Computed values

tetragonal Nb3Co2Au3 in P4/mmm, no. 123 by r2SCAN meta-GGA -> bulk modulus 170 GPa
HfSiTe in P4/nmm by r2SCAN+D4 -> volume 22.4 Å³ per atom [experimental value: volume = 21.84 Å³/atom (diffraction)]
tetragonal Co5Ir2Pd8 in I4/m, no. 87 by r2SCAN meta-GGA -> shear modulus 84 GPa, Young's modulus 221 GPa
orthorhombic HgGa2S3Br2 in Amm2, no. 38 by r2SCAN+rVV10 -> net moment 0.00 μB per atom
monoclinic PmSmMgSiO6 in P2_1, no. 4 by HSE06 hybrid DFT (remark: 4f levels left out) -> calculated least direct gap 6.30 eV, calculated band gap with spin-orbit coupling 6.13 eV
cubic Si12B4C15 in I-43m, no. 217 by HSE06 hybrid DFT -> calculated band gap 0.66 eV
Tl3AsSe3 in R3m by r2SCAN+rVV10 -> density 7.38 g/cm³, energy above competing phases 88 meV/atom, cohesive energy 2.89 eV/atom [experimental value: density = 7.83 g/cm³]
orthorhombic Sr2Sc2O5 in Cmcm, no. 63 by PBE0 -> net moment 0.00 μB per atom
orthorhombic Ba2PtAu2 in Cmcm, no. 63 by r2SCAN meta-GGA -> net moment 0.00 μB per atom
trigonal Li2Ba2AgAsTe2 (0001) in P3m1, no. 156 by r2SCAN+rVV10 -> surface energy 0.49 J/m²
orthorhombic La3TiO6 in Cmc2_1, no. 36 by r2SCAN+U+rVV10 -> density 5.83 g/cm³, energy above competing phases 93 meV/atom
orthorhombic SrLaAlTiO6 in Pmmm, no. 47 by r2SCAN meta-GGA -> density 5.79 g/cm³, energy above competing phases 18 meV/atom, cohesive energy 6.61 eV/atom
monoclinic La23RuO24(O2)12 in Pm, no. 6 by r2SCAN meta-GGA -> density 6.05 g/cm³, energy above competing phases 57 meV/atom, cohesive energy 6.25 eV/atom
tetragonal Nb3Pb2N in I4/mmm, no. 139 by r2SCAN meta-GGA (remark: the magnetic order is undecided) -> largest atomic moment 0.17 μB, magnetisation 0.06 T, size of the spin polarisation at Fermi level 24 %
Tm2Hf2O7 in Ama2 by HSE06 hybrid DFT -> volume 12.6 Å³ per atom
tetragonal Ca2PdAu (100) in P4/mmm, no. 123, sites: 2 by RPA, on RPBE's structures (remark: relaxed again to a volume 8% larger than its try's) -> adsorption energy of H in the RPA -0.34 eV, adsorption energy of CO in the RPA -0.59 eV, adsorption energy of H less that of CO in the RPA 0.26 eV
triclinic PbHg6Cd11Se6S12 in P1, no. 1 by r2SCAN+rVV10 -> net moment 0.00 μB per atom
orthorhombic La2Pd2Al in Immm, no. 71 by r2SCAN meta-GGA -> density 7.39 g/cm³, energy above competing phases 21 meV/atom, cohesive energy 4.75 eV/atom, states at Fermi level 0.70 per eV per atom
Mg7Be15In2Te24 in P1 by HSEsol -> calculated band gap with spin-orbit coupling 0.96 eV, density 4.82 g/cm³, energy above competing phases 88 meV/atom
monoclinic CaZnWO5 in C2/c, no. 15 by r2SCAN meta-GGA -> net moment 0.00 μB per atom
tetragonal KNbTeO6 in P4_1, no. 76 by r2SCAN meta-GGA -> calculated band gap 2.75 eV
cubic WIr7 in Fm-3m, no. 225 by r2SCAN meta-GGA -> volume 14.3 Å³ per atom
tetragonal NiInSb2 (110) in I-42d, no. 122, no spin by r2SCAN+rVV10 -> work function 4.43 eV
KCu2PaSe4 in Cm by r2SCAN meta-GGA -> volume 27.7 Å³ per atom
AcInO3 in Pnma by r2SCAN meta-GGA -> static permittivity 23.2
hexagonal HoGaO3 in P6_3cm, no. 185 by HSE06 hybrid DFT (remark: 4f levels left out) -> calculated least direct gap 4.77 eV
tetragonal BaMgI4 in I4_1/a, no. 88 by r2SCAN+rVV10 -> net moment 0.00 μB per atom
tetragonal CoPd4B in I4/m, no. 87 by r2SCAN meta-GGA -> shear modulus 31 GPa, Young's modulus 88 GPa
monoclinic CuZn23Mo7TcN32 in Cm, no. 8 by r2SCANh -> volume 12.0 Å³ per atom
celestine (SrSO4) in Pnma, no. 62 by HSE06 hybrid DFT -> volume 13.1 Å³ per atom [experimental value: volume = 12.83 Å³/atom (diffraction)]
triclinic Lu15MgTi7SbO40 in P1, no. 1 by r2SCANh -> energy of formation -3.53 eV per atom
Ge3Se4 in C2/m by r2SCAN+rVV10 -> net moment 0.00 μB per atom